[GGA-PBE] MgZnGe₂O₆ (space group Pmc2₁, #26), neutral Mg on the Zn site, relative to the pure elements, supercell of 40 atoms: formation energy E_f = -2.86 eV
[HSE] Cd₂MgZnTe₄ (space group P4̄2m, #111) (remark: doubtful: it includes the strain energy of another functional's geometry): enthalpy of mixing ΔH_mix from the P4̄m2 end members CdZnTe₂ and CdMgTe₂ = 2.145 meV/atom
[GGA-PBE] YScAlN₃(112̄0) surface (space group P3m1, #156), film thickness 4.8 Å (remark: doubtful: it includes the strain energy of another functional's geometry): surface energy per unit area = 2.45 J/m2
[LDA] MgSnSTe(112̄0) surface (space group R3m, #160), film thickness 6.1 Å: surface energy per unit area = 0.46 J/m2
[GGA-PBEsol] KH (space group Fm3̄m, #225): a-axis length = 5.573 Å, calculated density = 1.540 g/cc, avg. NN distance rNN = 2.786 Å, smallest interatomic separation = 2.786 Å; vs observed: a = 5.71 Å (powder, 300 K), density 1.4 g/cm³
[GGA-PBEsol] RuVO₄(0 1 0) surface (space group Cmmm, #65), film thickness 13.1 Å: D(E) averaged from about 0.2 eV below to about 0.2 eV above EF = 0.674 states/eV per atom
[GGA-PBEsol] Li₃PS₂Se₂ (space group C2, #5), neutral Se vacancy, 32-atom simulation cell: average outward displacement of the defect's nearest neighbors = 0.069 Å, greatest distance moved by any host atom = 1.055 Å
[r²SCAN] MnP(0 0 1) surface (space group Pnma, #62), film thickness 11.6 Å (remark: doubtful: it includes the strain energy of another functional's geometry): surface energy per unit area = 1.78 J/m2
[optB86b-vdW] In₅Ga₃Se₅S₃ (space group P1, #1), neutral Ga vacancy (site 1 of 3), relative to the pure elements, supercell of 32 atoms (remark: doubtful: it includes the strain energy of another functional's geometry): formation energy E_f = 2.52 eV
[WC] Ta₂Nb₄CN₂ (space group C2, #5): D(E) averaged from about 0.4 eV below to about 0.4 eV above EF = 0.355 states/eV per atom
[HSE] Y₂Sc₄In₂CN₇ (space group I4̄2m, #121), middle pair (remark: doubtful): calculated max. energy gap near EF = 1.077 eV, net magnetic moment of the simulation cell (spin only) = 0.250 Bohr magnetons, maximum atom-resolved spin moment = 0.062 Bohr magnetons
[r²SCAN] D019 Mg₃Sn(0001) surface, film thickness 12.9 Å: avg. NN distance rNN = 3.102 Å, slab thickness d between the centres of the outermost atoms = 10.31 Å, smallest interatomic separation = 3.085 Å
[r²SCAN] Zr3GeO8 (space group I-42m), Ta substituting for Zr (4-fold site), 1 in 6: net magnetic moment of the simulation cell (spin only) = 0.999 Bohr magnetons, maximum atom-resolved spin moment = 0.646 Bohr magnetons
[PET-OMAD-S+D3(BJ) (machine-learned potential)] BAl₃As₄ (space group Amm2, #38), Si substitutional on B, substituted fraction x = 1/4: energy of substitution = -1.10 eV
[r2SCAN+D3(BJ)] TaWSe₄ (space group P3̄m1, #164), Cl substitutional on Se (site 4 of 4), substituted fraction x = 1/24: a-axis length = 3.366 Å, c = 25.93 Å, mean distance between the dopant and its 3 nearest neighbours = 2.532 Å, relative change in mean atomic volume = -0.637 %
[MACE-MPA-0 (machine-learned potential)] ordered In₀.₅Ga₀.₅Te (space group I222, #23): frequency of the highest optical mode at Γ in the computed cell = 195.1 1/cm
[r2SCAN+rVV10] germanane (GeH) (space group P3̄m1, #164), freestanding sheet, 2-layer: valence band maximum below the vacuum level = 5.01 eV
[GGA-PBEsol] TiAu4 (space group I4/m), (110) surface, 13.7 Å film: vacuum work function = 5.12 eV
[optB88-vdW] TaW2N3 (space group P-6m2): D(E) averaged from about 0.4 eV below to about 0.4 eV above EF = 0.468 states/eV per atom
[GGA-PBE] HfZrTi₂N₄ (space group R3̄m, #166): D(E) averaged from about 0.2 eV below to about 0.2 eV above EF = 0.386 states/eV per atom
[r²SCAN] Ni₂Cu₃Al₅ (space group Cm, #8), Co substitutional on Ni (12-fold site), doped with 25% cobalt: D(E) averaged from about 0.4 eV below to about 0.4 eV above EF = 0.311 states/eV per atom
[MACE-MPA-0 (machine-learned potential)] rutile VO₂ (remark: doubtful: it relaxed to a cell whose proportions differ from the given one's by over 8%): atomic volume = 10.3 Å3/atom; vs observed: volume 9.77 Å³/atom (diffraction)
[GGA-PBEsol] TiCu(112̄0) surface (space group P6̄m2, #187), film thickness 5.3 Å: surface energy per unit area = 1.78 J/m2
[LDA] HfSn2Se6 (space group C2/m), sheet, 1 layer (remark: doubtful: it includes the strain energy of another functional's geometry): formation energy per atom = -0.58 eV per atom